ordered Mg0.25Cd0.75O (space group Pm-3m, No. 221)
functional: GGA-PBE
E_f: -1.33 eV per atom

Fe2InSb (space group P21, No. 4)
functional: GGA-PBE
remark: doubtful: it includes the strain energy of another functional's geometry
E_f: 0.28 eV per atom

Ge3C (space group R3m, No. 160)
functional: GGA-PBEsol
remark: doubtful: it includes the strain energy of another functional's geometry
E_f: 0.57 eV per atom

HfNbC2 (space group P-6m2)
functional: LDA
remark: doubtful: it includes the strain energy of another functional's geometry
E_f: -0.74 eV per atom

Mg3ICl5 (space group P31m, No. 157), atomically thin sheet, thickness 1 layer
functional: PET-OMAD-S+D3(BJ) (machine-learned potential)
E_f: -1.83 eV per atom

B6P (space group R-3m)
functional: LDA
E_f: -0.30 eV per atom
expt.: formation enthalpy -129.7 kJ/mol (298 K, from white phosphorus; uncertainty up to 25 kcal/mol; assumed Debye temperature used, vapour equilibrium)

TiGeSi (space group C2/c)
functional: revPBE
remark: doubtful: it includes the strain energy of another functional's geometry
E_f: -0.40 eV per atom

ordered GaSb0.25As0.75 (space group P-43m, No. 215)
functional: GGA-PBE
E_f: -0.28 eV per atom

FeCo2Pd (space group P4mm, No. 99)
functional: GGA-PBE
E_f: 0.02 eV per atom

ordered W0.5Mo0.5O2 (space group P-6m2, No. 187)
functional: LDA
remark: doubtful: it includes the strain energy of another functional's geometry
E_f: -2.27 eV per atom

Sc3AlO6 (space group R3, No. 146)
functional: GGA-PBEsol
E_f: -3.47 eV per atom

ordered PdSi0.25Ge0.75 (space group Pm, No. 6)
functional: WC
E_f: -0.50 eV per atom

ordered CdSe0.375S0.125Te0.5 (space group P3m1, No. 156)
functional: GGA-PBEsol
E_f: -0.45 eV per atom

WHfO4 (space group P-421m, No. 113)
functional: AM05
remark: doubtful: it includes the strain energy of another functional's geometry
E_f: -2.59 eV per atom

ordered GaSc1.5Al0.5BN4 (space group C2, No. 5)
functional: rev-vdW-DF2
remark: doubtful: it includes the strain energy of another functional's geometry
E_f: -1.14 eV per atom

NbWS2Se2 (space group Cm, No. 8), atomically thin sheet, thickness 1 layer
functional: PET-OMat-S (machine-learned potential)
remark: doubtful: it includes the strain energy of another functional's geometry
E_f: -0.82 eV per atom

Sb2SeSI2 (space group Pmn21, No. 31)
functional: PBE+D3(BJ)
remark: doubtful: it includes the strain energy of another functional's geometry
E_f: -0.49 eV per atom

HfSiO4 (space group I41md)
functional: GGA-PBEsol
E_f: -2.98 eV per atom
expt.: HfSiO4 (I41/amd): formation enthalpy -2050 kJ/mol (powder, 298 K, drop solution calorimetry)

ScSbSe2Te (space group R3m)
functional: LDA
E_f: -0.83 eV per atom

Mn3Co (space group Pm-3m, No. 221)
functional: GGA-PBE
remark: doubtful
E_f: 0.04 eV per atom

wurtzite AlP (space group P63mc)
functional: GGA-PBE
E_f: -0.63 eV per atom
expt.: AlP (F-43m): formation enthalpy -39.3 kcal/mol, or -0.852 eV/atom (298 K)

Ga4AlPN4 (space group Imm2, No. 44)
functional: GGA-PBE
E_f: -0.43 eV per atom

MgCd2Zn3Se6 (space group P31m, No. 157)
functional: LDA
E_f: -0.69 eV per atom

ordered Sn0.5Ge2.5N4 (space group Pm, No. 6)
functional: GGA-PBE
remark: doubtful: it includes the strain energy of another functional's geometry
E_f: 0.08 eV per atom